Calculated properties

Formula  Space group  System  expt.  Theory  Remark  ΔHf [eV/atom]
HfTaC2  R-3m  -  -  GGA-PBE  doubtful: it includes the strain energy of another functional's geometry  -0.9
B20 PtAl  P213  -  formation enthalpy = -199.9 kJ/mol (quoted from the de Boer and Pretorius compilations)  PET-MAD-S 1.6 (machine-learned potential)  -  -1.1
AlAs (aluminium arsenide)  -  -  formation enthalpy = -0.6027 eV/atom (zincblende, 300 K)  SevenNet-0+D3(BJ) (machine-learned potential)  -  -0.4
GeSiO4  C2221  -  -  MACE-MPA-0 (machine-learned potential)  -  -2.4
SnGe  F-43m  -  -  PBE+D3(BJ)  -  0.0
In3GaTe3Se  Immm  -  -  SevenNet-l3i5 (machine-learned potential)  -  -0.3
Zn2Cd2S3Se  Cm  -  -  PET-OMAD-S (machine-learned potential)  -  -0.7
ordered Si0.5Ge0.5  Pmm2  -  -  GGA-PBE  -  0.0
Mg2ZnHgSeTe3  Aem2  -  -  PBEsol+D3(BJ)  doubtful: it includes the strain energy of another functional's geometry  -0.5
SrCu4As2  R-3m  -  -  r²SCAN  doubtful: it includes the strain energy of another functional's geometry  -0.4
Al6TeS2Se3  -  sheet  -  PET-MAD-S 1.6+D3(BJ) (machine-learned potential)  -  -0.8
Ti2TaCo9  P4/mmm  -  -  GGA-PBE  -  -0.2